Rb2Te (Fm-3m): calculated and measured properties

### Lattice constant a
| source | value | notes |
|---|---|---|
| lab | 8.49 Å | powder |
| DFT (LDA) | 8.278 Å | calculated |